Calculated properties

DFT-r2SCAN predicts that La2BeO4 (P2_1/c) has an electronic dielectric constant of 4.51, a lowest zone-centre optical mode frequency of 67 cm-1, a wavenumber of the highest vibrational mode at the Brillouin zone center with TO–LO splitting of 864 cm-1 and a mean polar phonon frequency of 145 cm-1.

Experiment gives Zr(SO4)2 (Pnma) a volume of 11.60 Å³/atom (diffraction). DFT-r2SCAN predicts that Zr(SO4)2 (Pnma) (no spin) has a V/N of 11.8 Å³ per atom.